Computed values

crystal & space group & theory & result & experimental value \\
\hline
NaPd3Hg5 & Aem2 & r2SCAN & shear modulus of elasticity 19 GPa; Young's modulus 51 GPa & - \\
MoO3 & P31c & HSE06 & cell volume per atom 12.7 Å3/atom & MoO3 (Pnma): volume 12.69 Å³/atom (diffraction) \\